Calculated properties

[SevenNet-l3i5 (machine-learned potential)] RbCsZn2As2 (space group #164) (remark: without LO-TO splitting): highest zone-center phonon frequency = 202 cm⁻¹
[DFT (r2SCAN)] In4NPAs2 (space group #160), +2% uniaxial strain along [1-100] (remark: without LO-TO splitting): highest zone-center phonon frequency = 503 cm⁻¹
[DFT (PBEsol)] LiCuF2 (space group #166) (remark: without LO-TO splitting): highest zone-center phonon frequency = 554 cm⁻¹
[DFT (PBEsol)] Cs5ClI4 (space group #71) (remark: without LO-TO splitting): highest zone-center phonon frequency = 104 cm⁻¹
[DFT (r2SCAN)] Pb2HfTiO6 (space group Imm2), at 12 GPa (remark: without LO-TO splitting): highest zone-center phonon frequency = 877 cm⁻¹
[hybrid DFT (HSE06)] VZn2Al (space group #123) (remark: without LO-TO splitting): highest zone-center phonon frequency = 335 cm⁻¹
[r²SCAN+D3(BJ)-ATM] LaAu2InO4 (space group #164) (remark: without LO-TO splitting): highest zone-center phonon frequency = 667 cm⁻¹
[SevenNet-l3i5+D3(BJ) (machine-learned potential)] Sn4TiS4Se6 (space group P3m1) (remark: without LO-TO splitting): highest zone-center phonon frequency = 318 cm⁻¹
[DFT (r2SCAN)] Heusler MnFe2Si, +3.6% shear strain between [110] and [001] (remark: without LO-TO splitting): highest zone-center phonon frequency = 379 cm⁻¹
[PET-OMAD-S (machine-learned potential)] full-Heusler VFe2Ga (remark: without LO-TO splitting): highest zone-center phonon frequency = 296 cm⁻¹
[PBEsol+D3(BJ)] CsRb2Na3Sb2 (space group #166) (remark: without LO-TO splitting): highest zone-center phonon frequency = 274 cm⁻¹
[DFT (PBEsol)] ScTiPt2 (space group #123) (remark: without LO-TO splitting): highest zone-center phonon frequency = 255 cm⁻¹
[optB88-vdW] PtAu3 (space group #12), +2.4% biaxial strain in the (001) plane (remark: without LO-TO splitting): highest zone-center phonon frequency = 163 cm⁻¹
[PET-OMat-S (machine-learned potential)] VRh2Cu (space group #40) (remark: without LO-TO splitting): highest zone-center phonon frequency = 255 cm⁻¹
[PET-OMat-S (machine-learned potential)] Hf3MoC2Si2 (space group #156) (remark: without LO-TO splitting): highest zone-center phonon frequency = 597 cm⁻¹
[DFT (r2SCAN)] Mn2N (space group P63/mmc), at 6 GPa (remark: without LO-TO splitting): highest zone-center phonon frequency = 600 cm⁻¹
[DFT (PBEsol)] Sc2SeS (space group #160) (remark: without LO-TO splitting): highest zone-center phonon frequency = 303 cm⁻¹
[PET-OMAD-S (machine-learned potential)] In2ScAlAs4 (space group #160), on the lattice of In2GaAlAs4 (remark: without LO-TO splitting): highest zone-center phonon frequency = 368 cm⁻¹
[DFT (r2SCAN)] Bi2Se3 (space group #11), -4.5% biaxial strain in the (100) plane (remark: without LO-TO splitting): highest zone-center phonon frequency = 187 cm⁻¹ [observed: unstrained Bi2Se3 (rhombohedral alpha, R-3m): highest zone-centre phonon = 172 cm⁻¹ (single crystal, Raman spectroscopy)]
[DFT (PBEsol)] SnHfSi2O8 (space group C2/m) (remark: without LO-TO splitting): highest zone-center phonon frequency = 847 cm⁻¹
[r²SCAN+D3(BJ)] wurtzite BP (space group #186) (remark: without LO-TO splitting): highest zone-center phonon frequency = 825 cm⁻¹ [observed: BP (zinc blende, F-43m): highest zone-centre phonon = 794 cm⁻¹ (300 K, Raman scattering)]
[DFT (PBEsol)] Sn3Si5GeC3 (space group #8), +3% biaxial strain in the (001) plane, other dimensions held (remark: without LO-TO splitting): highest zone-center phonon frequency = 688 cm⁻¹
[DFT (PBEsol)] Hg7S2Se2Te3 (space group #160) (remark: without LO-TO splitting): highest zone-center phonon frequency = 242 cm⁻¹
[DFT (PBEsol)] Au5Li (space group #123) (remark: without LO-TO splitting): highest zone-center phonon frequency = 390 cm⁻¹